According to DFT-PBE, Pd3Bi2Se2 (space group C2/m) (+3% biaxial strain in the (010) plane, other dimensions held) has a D(E) averaged from about 0.4 eV below to about 0.4 eV above E_F of 0.341 states/eV per atom, an energy relative to the unstrained structure of 12.89 meV per atom and an average in-plane normal stress (+ tensile, − compressive) of 2.776 GPa.
According to DFT-PBEsol, SnSiO₄ (space group Imm2) has a volume of 20.9 Å^3/atom.
At the PW91 level, a two-dimensional (2D) nanosheet of barium tin oxide (Ba₃SnO₄) (+2% uniaxial strain along a shortest lattice vector, other dimensions held) (remark: doubtful) shows an ionization potential of 3.42 eV.
According to DFT-r2SCAN, scandium indium nitride (Sc₃InN₄) (space group Cmmm) has a volume of 11.7 Å^3/atom.
At the DFT-r2SCAN level, TiHfCN (space group R3m) shows a volume of 11.0 Å^3/atom.
At the MACE-MPA-0 (machine-learned potential) level, magnesium zinc oxide (MgZn₂O₃) (space group P6₃mc) shows a relative energy vs. the P3m1 ordering with 33% heteroatomic pairs of 1.032 meV per atom.
At the DFT (LDA) level, barium aluminum silicide (Ba₃Al₂Si₂) (space group Immm) shows a calculated band gap E_g of 0.00 eV.
According to LAK, 4H-stannic sulfide (space group P6₃mc) (remark: doubtful: it includes the strain energy of another functional's geometry) has a ΔE relative to Fd3̄m of 4.67 meV per atom.
According to MACE-MPA-0 (machine-learned potential), Co₂Au₃ intermetallic (space group R3̄m) has a minimum optical phonon frequency ω_min at the Γ point (imaginary modes negative) of 38.95 cm⁻¹.
According to DFT-PBEsol, NaIn intermetallic (space group Pmmn) (on the lattice of NaCd) has a D(E) averaged from about 0.2 eV below to about 0.2 eV above E_F of 0.346 states/eV per atom.
According to DFT-PBEsol, gallium aluminum nitride (GaAlN₂) (space group R3̄m) has a low-frequency dielectric constant of 30.1.
At the WC level, MoHg₇ intermetallic (space group Fm3̄m) (remark: doubtful) shows a D(E) averaged from about 0.2 eV below to about 0.2 eV above E_F of 0.263 states/eV per atom.
At the PBE+U level, potassium manganese oxide (K₂Mn₄O₇) (space group P3̄1m) shows an a-axis lattice constant of 5.268 angstrom and a c of 7.086 angstrom.
At the PET-OMat-S+D3(BJ) (machine-learned potential) level, yttrium scandium gallium nitride (Y₆ScGaN₈) (space group C2/m) shows a volume of 13.4 Å^3/atom.
According to DFT-PBE, hafnium zirconium selenide (Hf₃ZrSe₈) (space group C2/m) (remark: doubtful: it includes the strain energy of another functional's geometry) has a ΔE_f of -1.17 eV atom⁻¹.
According to DFT-r2SCAN, gold (Au) (space group Fm3̄m) has a D(E) averaged from about 0.2 eV below to about 0.2 eV above E_F of 0.272 states/eV per atom and a ⟨v_F⟩ of 14.22 10⁵ m/s.
According to DFT-PBE, a two-dimensional (2D) nanosheet of niobium(IV) selenide (NbSe₂) (+3% uniaxial strain along a shortest lattice vector, other dimensions held) has a D(E) averaged from about 0.2 eV below to about 0.2 eV above E_F of 0.692 states/eV per atom, an energy relative to the unstrained structure of 5.648 meV per atom and a 2D uniaxial stress σ (positive in tension) of 1.883 N/m.
According to DFT-HSE06, a sheet of ZrSSe (+2% biaxial strain in its plane) (remark: doubtful) has an ionization potential of 6.50 eV.
According to DFT-PBE, magnesium chromium oxide (MgCr₄O₈) (space group F4̄3m) has a magnetic moment of 0.77 μB/atom.
At the PBE+D3(BJ) level, SbVSe₄ (space group P6̄m2) (+2% biaxial strain in the (11-20) plane) shows an ε_⊥ (normal to the (112̄0) plane) of -0.854 %.
According to r2SCAN+D3(BJ), Ga4Se3S (space group P3m1) has a volume of 23.7 Å^3/atom.
According to PBE+D3(BJ), indium gallium sulfide (InGaS₂) (space group P6₃mc) has a B_0 of 32 GPa.
According to DFT-PBEsol, scandium gallium aluminum oxide (Sc₂GaAlO₆) (space group Cm) (-1.5% uniaxial strain along [100], other dimensions held) has a calculated lowest direct band-gap energy E_dir of 3.956 eV.
Experiment gives unstrained Ta2O5 (Pmmm) a volume of 12.73 Å³/atom (diffraction). At the DFT-PBEsol level, ditantalum pentoxide (Ta₂O₅) (space group Cmmm) (+1.2% biaxial strain in the (010) plane) shows a volume of 14.1 Å^3/atom.